DFT results

Crystal, Symmetry, System, Theory, Remark, Result, expt.
PdMnSb, "I-4m2, #119", fixed CuMnSb cell, PBEsol, -, density of electronic states g(E) within roughly 0.4 eV on either side of the Fermi level 0.474 states/eV per atom; highest spin magnetic moment among all atomic sites 3.785 μB, "unstrained PdMnSb (F-43m): ordered moment = 3.95 μB (for Mn, XMCD sum rules)"
WGeSi, Ibam, -1.2% uniaxial strain along [010], PBEsol, -, "density of electronic states g(E) within roughly 0.4 eV on either side of the Fermi level 0.202 states/eV per atom; E_strain 2.879 meV atom⁻¹; uniaxial stress (+ tensile, − compressive) -5.331 GPa", -
MgP2H8, P-3m1, -, LDA, doubtful: it relaxed to a cell whose proportions differ from the given one's by over 8%, density of electronic states g(E) within roughly 0.4 eV on either side of the Fermi level 0.213 states/eV per atom, -
VRuS4, P21/c, at 5 GPa, LDA, -, density of electronic states g(E) within roughly 0.4 eV on either side of the Fermi level 0.413 states/eV per atom; spin polarisation in the vicinity of the Fermi level 7.31 %; highest spin magnetic moment among all atomic sites 2.068 μB, -
Hf3Nb2Se10, "I4/mmm, #139", -, SCAN, -, density of electronic states g(E) within roughly 0.4 eV on either side of the Fermi level 0.742 states/eV per atom, -
CaLaAuSi3, Amm2, -, r²SCAN, doubtful, density of electronic states g(E) within roughly 0.4 eV on either side of the Fermi level 0.354 states/eV per atom, -
HfZr2VTe8, "P3m1, #156", -, LAK, -, density of electronic states g(E) within roughly 0.4 eV on either side of the Fermi level 0.354 states/eV per atom; spin polarisation in the vicinity of the Fermi level 30.93 %; highest spin magnetic moment among all atomic sites 1.732 μB, -
Ti2Pd2GeSi, "Pmn21, #31", fixed Ti2Ni2GeSi cell, LDA, "doubtful: the average over energy may be far from the value at the Fermi level itself, and can even change the other way", density of electronic states g(E) within roughly 0.4 eV on either side of the Fermi level 0.392 states/eV per atom, -